## fcc Rh
PBE results
cell volume per atom: 14.2 Å³/atom
experiment: volume 13.75 Å³/atom (diffraction)

## ordered InAs0.75P0.25 [#215]
HSEsol results
calculated VBM–CBM gap: 0.79 eV

## SnMoSe4, freestanding sheet, in-plane uniaxial ε = +1.6%, ⊥ shortest lattice translation
LDA results
remark: doubtful
energy difference ΔE with respect to the unstrained lattice: 1.442 meV atom⁻¹

## WMoSe2Te2 [P3m1], -2.4% uniaxial strain along [1-100], other dimensions held
GW (G0W0 from PBE) results
remark: doubtful
calculated VBM–CBM gap: 0.84 eV

## zinc blende AlP [#216], +2.4% (110) biaxial strain
TPSS results
energy difference ΔE with respect to the unstrained lattice: 12.97 meV atom⁻¹
average in-plane stress (σxx + σyy)/2 (tensile > 0): 4.117 GPa

## ScGe [Cmcm], -1% biaxial strain in the (100) plane
MACE-MPA-0 (machine-learned potential) results
energy difference ΔE with respect to the unstrained lattice: 2.176 meV atom⁻¹
average in-plane stress (σxx + σyy)/2 (tensile > 0): -1.856 GPa

## ordered InSe0.75S0.25 [#221], +1.5% uniaxial strain parallel to [111]
LDA results
mean density of states in a window of roughly ±0.2 eV centred on EF: 0.507 states/eV per atom
energy difference ΔE with respect to the unstrained lattice: 0.422 meV atom⁻¹
axial stress under uniaxial loading (tensile positive): 0.526 GPa

## TiSi3O8 [#115], +2% uniaxial strain parallel to [001]
PBEsol+D3(BJ)-ATM results
remark: doubtful
harmonic average of the effective mass of holes over crystal directions: 1.533 m₀

## B1 ErSb, -1% (111) biaxial strain
PBE results
magnetic moment per atom: 1.33 μB per atom

## B1 LaS
PBEsol results
cell volume per atom: 24.5 Å³/atom
experiment: volume 25.08 Å³/atom (diffraction)

## TaWCo6 [P4/mmm], -3.6% biaxial strain in the (001) plane
PBEsol results
unit-cell edge length a: 3.440 angstrom
c-axis length: 7.382 angstrom
mass per unit volume: 13.66 g/cc
avg. NN distance rNN: 2.432 angstrom
d_min(Ta–first shell): 2.432 angstrom
longest Ta–neighbour distance in the first coordination sphere: 2.553 angstrom

## CrB-type NiB
PBEsol results
total density of states (TDOS) at EF: 0.280 states/eV per atom
mean magnitude of the group velocity on the Fermi surface: 4.700 10⁵ m/s

## CoNiCuIn [#216]
LDA results
formation energy from the elements: 0.11 eV/atom

## FeAs4 [C2/c], +4.5% biaxial strain in the (100) plane
PW91 results
calculated VBM–CBM gap: 0.00 eV

## Hf3ZrC2N2 [#139], -1.5% (001) biaxial strain
r2SCAN results
relative change in the (001) interplanar spacing: 0.631 %

## ScNbS4 [P2/m], +2.25% biaxial strain in the (100) plane, other dimensions held
PBE+D3(BJ) results
avg. NN distance rNN: 2.471 angstrom
d_min(Sc–first shell): 2.547 angstrom
longest Sc–neighbour distance in the first coordination sphere: 2.592 angstrom